Formula & Symmetry & Case & observed & Theory & Result \\
\hline
Ruddlesden-Popper Ba2ZrO4 & I4/mmm & at 12 GPa & Ba2ZrO4 (I4/mmm) at ambient pressure: volume = 17.16 Å³/atom (diffraction) & r²SCAN+D3(BJ) & volume 15.5 Å³ per atom \\
Zr$_{3}$TiBi$_{2}$As$_{2}$ & P3m1 & cell parameters taken from Zr$_{3}$TiBi$_{2}$P$_{2}$ & - & GGA-PBEsol & lowest optical phonon at the zone centre (negative if imaginary) 76.34 cm⁻¹ \\